* C14 ScMn2 [P63/mmc]: r2SCAN+D4 V/N 16.5 Å^3/atom
* KEuGeS4 [#4]: r2SCAN+D3 V/N 25.6 Å^3/atom [lab value: volume 25.33 Å³/atom (167 K, diffraction)]
* CsCuS6 [#2]: r2SCAN+rVV10 V/N 24.7 Å^3/atom [lab value: volume 25.24 Å³/atom (diffraction)]
* B2 IrAl [Pm-3m]: RPBE V/N 13.9 Å^3/atom
* CrP4 [C2/c]: rVV10 V/N 15.6 Å^3/atom
* half-Heusler HfCoSb: AM05 V/N 17.9 Å^3/atom
* BaLa2In2Se7 [#55]: LDA V/N 26.0 Å^3/atom
* Fe4O5 [#63]: r2SCAN+rVV10 V/N 9.7 Å^3/atom [lab value: volume 9.94 Å³/atom (diffraction)]
* Gd(NO3)(OH)2 [P21]: B3LYP V/N 10.7 Å^3/atom [lab value: volume 10.11 Å³/atom (296 K, diffraction)]
* brownmillerite Ca2Fe2O5: PBE V/N 12.6 Å^3/atom [lab value: volume 12.46 Å³/atom (300 K, diffraction)]
* Rh2FeSn [#139]: r2SCAN+D3 V/N 14.7 Å^3/atom
* BaNd2Ti3O10 [#11]: B3LYP (remark: it relaxed far from the starting structure) V/N 13.5 Å^3/atom [lab value: volume 12.99 Å³/atom (diffraction)]
* YbP [Fm-3m]: PBE V/N 22.1 Å^3/atom [lab value: volume 21.39 Å³/atom (diffraction)]
* C15 LaRu2 [Fd-3m]: vdW-DF3-opt2 V/N 18.7 Å^3/atom [lab value: volume 19.49 Å³/atom (diffraction)]
* MnSO4 [Cmcm]: PBE V/N 12.6 Å^3/atom [lab value: volume 12.09 Å³/atom (diffraction)]
* rock-salt LaSe: PBEsol V/N 27.3 Å^3/atom [lab value: volume 27.60 Å³/atom (diffraction)]
* rock-salt SmTe [Fm-3m], 4f electrons in the valence: r2SCANh V/N 36.0 Å^3/atom
* Ag2PdO2 [Immm]: r2SCAN+rVV10 V/N 13.3 Å^3/atom [lab value: volume 13.56 Å³/atom (diffraction)]
* chalcopyrite CuAlSe2: SCAN V/N 21.5 Å^3/atom [lab value: volume 21.54 Å³/atom (diffraction)]
* orthorhombic Ca2Ge: PBE+D3 V/N 26.8 Å^3/atom [lab value: Ca2Ge (P63mc): volume 31.39 Å³/atom (diffraction)]
* CeCoIn5 [#123]: RPBE V/N 24.1 Å^3/atom [lab value: volume 22.80 Å³/atom (diffraction)]
* Ba2B10O17 [#2]: HSE06+D3 V/N 10.6 Å^3/atom [lab value: volume 10.64 Å³/atom (296 K, diffraction)]
* uvarovite (Ca3Cr2Si3O12): BLYP V/N 11.4 Å^3/atom [lab value: volume 10.79 Å³/atom (diffraction)]
* rutile-type IrO2: B3LYP V/N 10.8 Å^3/atom [lab value: volume 10.68 Å³/atom (diffraction)]